Calculated properties

When KO12P3Sn4 (space group R3c) ((0001) biaxial strain, ε∥ = +2.4%, ε⊥ = 0) is calculated with DFT-PBE (remark: doubtful: the cells may differ in a second way, such as a distortion that only some of them made, so their differences needn't come from the stated change), the directionally averaged hole effective mass (harmonic mean) is 2.345 m_0, the strain energy is 0.007 meV atom⁻¹ and the mean in-plane stress σ∥ (positive = tensile) is 0.555 GPa.
We ran DFT-PBE on AsGa2Sb (space group P3m1) and found that its atomic volume is 26.9 Å³ per atom.
When NaO8Ta3 (space group Pmmn) is calculated with DFT-PBE (remark: doubtful: it includes the strain energy of another functional's geometry), the E_form is -2.84 eV per atom.
We ran HSE03 on phenacite-type germanium nitride and found that its calculated bandgap energy is 3.25 eV.
We ran PET-OMat-S (machine-learned potential) on AgAlPtRu (space group F-43m) and found that its atomic volume is 15.1 Å³ per atom.
We ran DFT-PBE on AlBGaP3 (space group C222_1) and found that its directionally averaged hole effective mass (harmonic mean) is 0.313 m_0.
When MnCuCd2 (space group P4/mmm) is calculated with DFT-PBE (remark: doubtful), the average vF is 4.895 10⁵ m/s.
When NbMoCo10 (space group R-3) is calculated with PW91, the average DOS within approximately ±0.4 eV of the Fermi level is 1.280 states/eV per atom, the spin polarisation near the Fermi level is -29.22 % and the maximum site-projected spin moment is 1.089 Bohr magnetons.
When AgGaOS (space group R3m) is calculated with MACE-MPA-0 (machine-learned potential), the E_form is -0.64 eV per atom.
When O2SnZn (space group P4/nmm) is calculated with r2SCAN+rVV10, the atomic volume is 14.4 Å³ per atom.
We ran LAK on tausonite (strontium titanate) (-1.5% [001] uniaxial strain) and found that its strain energy is 2.951 meV atom⁻¹ and its stress along the uniaxial loading direction (positive for tension) is -4.686 GPa.
When Sb2As2Se3Te3 (space group Pm) (+1.2% uniaxial strain along [100]) is calculated with PBE+D3(BJ), the atomic volume is 27.6 Å³ per atom.
When AgInS2 (silver indium sulfide) (space group R-3m) is calculated with DFT (LDA), the energy relative to the I-42d phase is -6.74 meV atom⁻¹.
When BN (boron nitride) (space group Fmm2) (-1.2% (010) biaxial strain) is calculated with GFN1-xTB (tight binding), the calculated direct gap Eg,dir is 3.948 eV. Measurements on BN (hexagonal (layered), P63/mmc) find a smallest direct gap of 6.42 eV (film, 300 K, photocurrent excitation spectroscopy).
We ran DFT-PBEsol on CrO2Pt (space group C2/m) and found that its net magnetization is 0.00 μB/atom.
We ran DFT (LDA) on Ga2Y (space group P6/mmm) and found that its atomic volume is 19.6 Å³ per atom. As measured, Ga2Y (P6/mmm) has a volume of 21.10 Å³/atom (diffraction).